{"compound": "orthorhombic zinc germanium nitride", "system": "+1% equibiaxial strain in (001)", "method": "HSE06@PBE", "calculated band gap [eV]": 2.93, "experiment": "unstrained ZnGeN2 (Pna21): band gap 3.4 eV (direct)"}
{"compound": "Sc2Ge2Te5", "space_group": "P-3m1", "method": "LDA", "electron effective mass [m_e]": 0.49}
{"compound": "Mn2Co2N", "space_group": "P4/mmm", "system": "+1% equibiaxial strain in (110)", "method": "AM05", "magnetic moment [μB/atom]": 1.33}
{"compound": "beta-silicon nitride", "system": "+2% equibiaxial strain in (10-10)", "method": "PBE", "remark": "doubtful", "energy relative to the unstrained cell [meV/atom]": 11.83}
{"compound": "ordered CaHf0.5Zr0.5O3", "space_group": "P4/mmm", "method": "r²SCAN", "remark": "doubtful", "hole mass (harmonic mean over directions) [m_e]": 1.307}
{"compound": "Sn3S4Se2", "space_group": "P3m1", "method": "PBE+D3(BJ)", "electron effective mass [m_e]": 0.34}
{"compound": "ordered CdSe0.5Te0.5", "space_group": "R3m", "system": "(0001)-plane biaxial strain: +3%, cell clamped out of plane", "method": "PBEsol", "calculated smallest direct gap [eV]": 0.163}
{"compound": "RuAg", "space_group": "R-3m", "method": "PBEsol", "magnetic moment [μB/atom]": 0.00}
{"compound": "PdSe (palladium(II) selenide)", "space_group": "P4_2/mmc", "method": "PET-OMat-S (machine-learned potential)", "bulk modulus [GPa]": 74}
{"compound": "PtAs2", "space_group": "Pnnm", "method": "r²SCAN", "remark": "doubtful: it includes the strain energy of another functional's geometry", "formation energy [eV/atom]": -0.57, "experiment": "PtAs2 (Pa-3): formation enthalpy -175.7 kJ/mol (powder, 298 K, torsion effusion decomposition pressures)"}
{"compound": "SrHfBi2Sb4", "space_group": "P4/mmm", "system": "at 2 GPa", "method": "PBEsol", "calculated band gap [eV]": 0.00}
{"compound": "SbAlPAs", "space_group": "P3m1", "method": "RPBE", "remark": "doubtful: it relaxed to a cell whose proportions differ from the given one's by over 8%", "volume [Å³/atom]": 32.2}
{"compound": "ordered In0.5Ga0.5P0.5Sb0.5", "space_group": "P3m1", "method": "PBEsol", "volume [Å³/atom]": 26.9}
{"compound": "SiO2 (silica)", "space_group": "P3_121", "system": "at 9 GPa", "method": "PBEsol", "lattice constant a [Å]": 4.627, "lattice constant c [Å]": 5.239, "density [g/cm³]": 3.081, "mean distance to the nearest neighbour [Å]": 1.612, "shortest distance from Si to another atom [Å]": 1.612, "experiment": "SiO2 (P3221) at ambient pressure: a = 4.916, c = 5.408 Å (single crystal, 295 K, single-crystal X-ray diffraction); SiO2 (β-quartz (low-temperature, trigonal), P3121) at ambient pressure: density 2.65 g/cm³ (298 K)"}
{"compound": "Ge3Si3N8", "space_group": "Pm", "system": "-1% biaxial strain in the (001) plane", "method": "PBE+D3(BJ)", "calculated band gap [eV]": 3.07}
{"compound": "K3Mo2O7I", "space_group": "P6_3/mmc", "method": "RPBE", "hole mass (harmonic mean over directions) [m_e]": 5.997}